Computed values

Within HSE12, a sheet of CoBr2 (space group P-3m1) (2 layers) is found to have a calculated band gap of 4.25 eV. Measurements on CoBr2 (P-3m1) find a band gap of 3.0 eV (film, 1 layer, scanning tunnelling spectroscopy).

The (010) surface of MgSiPAs (space group Cc) (12.4 Å film) was studied in SevenNet-l3i5 (machine-learned potential), where its surface energy equals 0.65 J/m².

Within r2SCAN+D3(BJ), a tin-for-scandium substitution in orthorhombic ordered Sc₀.₅In₀.₅N (space group No. 26) (1 in 8) is found to have a calculated widest gap near the Fermi level of 1.920 eV and a calculated gap between filled and empty levels of 0.000 eV.

hexagonal SrAgBi (space group No. 186) was studied in HISS, where its calculated band gap equals 0.46 eV.

An aluminum-for-tin substitution in tetragonal Ba₃Rh₄Sn₄ (space group No. 121) (1 in 12) was studied in r2SCAN meta-GGA, where its density of states within about 0.4 eV of the Fermi level equals 0.544 states/eV per atom.

Within HSE06 hybrid DFT, neutral carbon at an interstitial site in orthorhombic Nb₁₄WPt (space group No. 65) (32-atom cell, from the pure elements) (remark: doubtful: it includes the strain energy of another functional's geometry) is found to have a formation energy of -0.93 eV.

Within r2SCAN+D3(BJ)-ATM, the (100) surface of RbNa2SbO4 (space group I-42m) (5.9 Å film) is found to have a calculated smallest direct gap of 3.360 eV.

Within MACE-MPA-0 (machine-learned potential), neutral carbon at an interstitial site in tetragonal Sr₂MgIr₄Ge₃ (space group No. 115) (30-atom cell, from the pure elements) is found to have a formation energy of 1.33 eV.

Within AM05, SrCaCo4Ga3B (space group C2) (remark: doubtful: it includes the strain energy of another functional's geometry) is found to have an energy of mixing from SrCaCo4Ga4 and SrCaCo4B4 in the F222 structure of 15.30 meV/atom.

the (110) monoclinic Ta₃MoN₄ surface (space group No. 10) (12.5 Å film) was studied in r2SCAN meta-GGA, where its work function equals 4.38 eV.

Within DFT (PBEsol), tetragonal HfZrCN (space group No. 99) is found to have a density of states within about 0.4 eV of the Fermi level of 0.238 states/eV per atom.

Within HSE06 hybrid DFT, the (10-10) rhombohedral GaF₃ surface (4.3 Å film) (remark: doubtful: the cells may differ in a second way, such as a distortion that only some of them made, so their differences needn't come from the stated change) is found to have a calculated band gap of 7.15 eV. When bulk GaF3 (R-3c) is measured, the band gap is 9.8 eV.

Within r2SCAN meta-GGA, a neutral Ge vacancy in MgNi9Ge2 (space group P4/mmm) (48-atom cell) is found to have a mean outward shift of the defect site's first shell of neighbours of -0.041 Å and a largest shift of a host atom of 0.065 Å.

the (100) orthorhombic ordered FrBr₀.₈I₀.₂ surface (space group No. 71) (10.5 Å film) was studied in HSE06 hybrid DFT, where its calculated band gap equals 4.15 eV.

hexagonal Mg₃Y₂Cu (space group No. 194) was studied in SG4, where its density of states within about 0.4 eV of the Fermi level equals 1.063 states/eV per atom.

Ga substituting for Cd (site 1 of 3) in Cd3HgZnS5 (space group P1) (1 in 9) was studied in r2SCAN meta-GGA, where its substitution energy equals 0.81 eV.

Within HSE06 hybrid DFT, a neutral missing strontium atom in cubic ordered Ba₀.₇₅Sr₀.₂₅Au (space group No. 229) (32-atom cell) is found to have a density of states within about 0.4 eV of the Fermi level of 0.637 states/eV per atom.

Within HSE06 hybrid DFT, the (001) surface of Na2Cu2ZrS4 (space group C2/m) (19.5 Å film) is found to have a surface energy of 0.29 J/m².

Within r2SCAN meta-GGA, LaGa2Si2 (space group P-3m1) is found to have a formation energy of -0.40 eV per atom.

Within PBEsol+DMFT, hexagonal ordered Ta₀.₇₅Nb₀.₂₅Co₃ (space group No. 187) is found to have a largest lasting moment of a d shell in the paramagnet of 0.222 μB.

the (101) tetragonal TiBi₂ surface (space group No. 140) (4.5 Å film) was studied in HSE06 hybrid DFT (remark: doubtful: it includes the strain energy of another functional's geometry), where its surface energy equals 0.60 J/m².

A neutral missing arsenic atom (site 5 of 5) in monoclinic ordered GaP₀.₃₇₅As₀.₆₂₅ (space group No. 8) (32-atom cell, from the pure elements) was studied in r2SCAN meta-GGA, where its formation energy equals 3.43 eV.

Within HSEsol, the (100) orthorhombic Sc₂Te₃ surface (space group No. 70) (8.1 Å film) is found to have a calculated smallest direct gap of 1.213 eV.

Within HSE06 hybrid DFT, a neutral missing lanthanum atom (next to 6 Ag and 1 Pd) in orthorhombic La₄PdAg₃ (space group No. 25) (32-atom cell) is found to have a density of states within about 0.4 eV of the Fermi level of 0.756 states/eV per atom.